tetragonal ordered AlP0.75As0.25 [I-42m, No. 121] / MACE-MPA-0 (machine-learned potential) / enthalpy of formation: -0.6 eV/atom
trigonal Ge4SnC3 [P3m1, No. 156] / r2SCAN (remark: doubtful: it includes the strain energy of another functional's geometry) / enthalpy of formation: 0.7 eV/atom
cubic barium zirconate [Pm-3m, No. 221] / revPBE (remark: doubtful: it includes the strain energy of another functional's geometry) / enthalpy of formation: -3.1 eV/atom [experiment: formation enthalpy -1779 kJ/mol (cubic perovskite, powder, 298.15 K, bomb calorimetry)]
hexagonal ordered Ba0.5Sr0.5ZrS3 [P-6m2, No. 187] / PBEsol / enthalpy of formation: -1.8 eV/atom